First-principles data

Task: estimate the PET-OMat-S (machine-learned potential) result for tetragonal Sr2SiO4 (space group I4/mmm).
Answer: bulk modulus B0 125 GPa

Q: What does r2SCAN+D3(BJ) give for SbSeBr (space group R3m)?
A: The calculated bandgap is 1.1 eV.
Measurements on SbSeBr (SbSI type, Pnma) find a band gap of 1.84 eV.

Task: estimate the HSE06+D3 result for TiAs2S6 (space group R3) (-0.75% biaxial strain in the (0001) plane).
Answer: calculated bandgap 2.2 eV

Q: What does LDA give for WHf3S8 (space group P-6m2)?
A: The calculated bandgap is 0.0 eV.

Q: What does LDA give for GaAlO3 (space group R3c)?
A: The calculated bandgap is 4.0 eV.
When GaAlO3 (alloy, R-3c) is measured, the band gap is 6.45 eV (film, XPS energy-loss onset).

Q: What does PBEsol give for tetragonal YIn4N5 (space group I-4m2)?
A: The atomic volume is 16 Å³ per atom.

Task: estimate the PBEsol result for RbKCa2Sb2 (space group P4mm).
Answer: bulk modulus B0 20 GPa

Task: estimate the r2SCAN result for rhombohedral BaPbS2 (space group R-3m).
Answer: atomic volume 30 Å³ per atom

Q: What does r2SCAN give for tetragonal Hf5Hg (space group P4/mmm)?
A: The atomic volume is 22 Å³ per atom.

Task: estimate the r2SCAN result for K2PtS2 (space group Cmc21) (at 1 GPa).
Answer: a-axis lattice constant 3.611 Å, lattice constant b 11.46 Å, cell parameter along the c axis 11.73 Å, density 4.619 g/cc, mean nearest-neighbour (NN) spacing 2.681 Å and d_min(K–first shell) 3.097 Å

Task: estimate the PET-OMat-S (machine-learned potential) result for Ru2Si3 (space group P-3m1).
Answer: atomic volume 14 Å³ per atom
Experimentally, Ru2Si3 (P-4c2) has a volume of 13.47 Å³/atom (diffraction).

Q: What does PBEsol give for monoclinic TiSiN2O (space group Cc) (remark: doubtful)?
A: The electron effective mass is 3.74 m0.

Q: What does PBEsol give for triclinic Mg2Zn4Se4STe (space group P1)?
A: The hole conductivity effective mass (directional harmonic mean) is 0.316 m0, the Hill-averaged shear modulus GH is 21.60 GPa, the modulus of elasticity (Hill average) is 57.55 GPa, the maximum zone-centre vibrational frequency of the computational cell is 336.2 1/cm, the alloy formation enthalpy from the P3 parent compounds Mg2Zn4S5Te and Mg2Zn4Se5Te is -2.249 meV/atom and the Hill-averaged Poisson ratio is 0.332.

Task: estimate the r2SCAN result for monoclinic CaGaH5 (space group P2_1).
Answer: calculated direct band gap 3.523 eV

Q: What does HSE06 give for Ca2SiGeO6 (space group Fm-3m) (on the lattice of Sr2SiGeO6)?
A: The calculated direct band gap is 3.111 eV.

Q: What does HSE12s give for tetragonal Au3ZnGa2 (space group P4/mmm)?
A: The average DOS within approximately ±0.2 eV of the Fermi level is 0.246 states/eV per atom.

Q: What does r2SCAN give for Ba2CaB2Te2Se4 (space group P-1)?
A: The electron effective mass is 1.22 m0.

Q: What does LAK give for Ti3Rh (space group Pm-3n)?
A: The calculated bandgap is 0.0 eV.

Task: estimate the r2SCAN result for orthorhombic Mo2Co5Pt (space group Amm2).
Answer: average DOS within approximately ±0.4 eV of the Fermi level 0.725 states/eV per atom, near-EF spin polarization 11.85 %, maximum zone-centre vibrational frequency of the computational cell 277.7 1/cm, largest local spin magnetic moment μ_spin 1.073 Bohr magnetons and alloy formation enthalpy from the P63/mmc parent compounds MoCo3 and MoPt3 -11.28 meV/atom

Q: What does r2SCAN-L give for orthorhombic GaAl3N4 (space group Amm2) (-1% [100] uniaxial strain)?
A: The atomic volume is 11 Å³ per atom.

Q: What does DD-RSH-CAM give for Ba2AuAs (space group R-3m) (on the lattice of Ba2AuP)?
A: The calculated bandgap is 1.0 eV.

Task: estimate the SOGGA11 result for tetragonal BaSiN2 (space group I-42d) (biaxially strained by +2.4% in the (110) plane).
Answer: atomic volume 14 Å³ per atom
Experiment gives unstrained BaSiN2 (Cmce) a volume of 15.09 Å³/atom (150 K, diffraction).

Q: What does PBEsol give for hexagonal Mo4MgGeC2 (space group P-6m2)?
A: The bulk modulus B0 is 176 GPa.

Task: estimate the r2SCAN result for rhombohedral BaSrTe2 (space group R-3m).
Answer: total (electronic + ionic) dielectric constant 11

Task: estimate the PET-OMAD-S (machine-learned potential) result for cubic HfS2 (space group Fd-3m).
Answer: atomic volume 22 Å³ per atom

Q: What does HISS give for tetragonal K2CrH5 (space group P4/mmm) (remark: not the ground state)?
A: The aggregate shear-wave velocity VS is 2.940 km/s and the Debye characteristic temperature from elastic data is 384.3 K.

Task: estimate the HSE06 result for rhombohedral KLi2P (space group R3m).
Answer: formation energy from the elements -0.6 eV/atom

Q: What does B1WC give for tetragonal NaLiSrSiO4 (space group I-4) ((001)-plane biaxial strain: -3%, cell clamped out of plane)?
A: The calculated direct band gap is 6.916 eV.

Q: What does MACE-MPA-0 (machine-learned potential) give for orthorhombic Sn4Ge3Si3 (space group Imm2)?
A: The atomic volume is 27 Å³ per atom.

Task: estimate the PBEsol+D3(BJ) result for tetragonal K2GaH5 (space group P4/mmm) (remark: without LO-TO splitting).
Answer: highest phonon wavenumber at q = 0 (without LO–TO splitting) 1484 1/cm

Q: What does HSE06 give for tetragonal HgTe (space group P4_2/mnm) (biaxially strained by +0.5% in the (001) plane)?
A: The atomic volume is 38 Å³ per atom.
When unstrained HgTe (F-43m) is measured, the volume is 33.70 Å³/atom (diffraction).

Q: What does PET-MAD-S 1.6 (machine-learned potential) give for monoclinic MgZn2SSe2 (space group Cm)?
A: The lowest ω_opt(Γ) (< 0 if imaginary) is 74.39 1/cm, the mean κ_lat (T = 300 K) is 13.02 W/m-K and the mean phonon thermal conductivity κph at 300 K, excluding phonon-isotope scattering is 13.68 W/m-K.